Calculations on CeSi (#62) with rVV10 yield a magnetic moment of 0.47 μB per atom. As measured, CeSi (Pnma) has a saturation moment per atom of 0.875 μB (orthorhombic FeB-type, single crystal).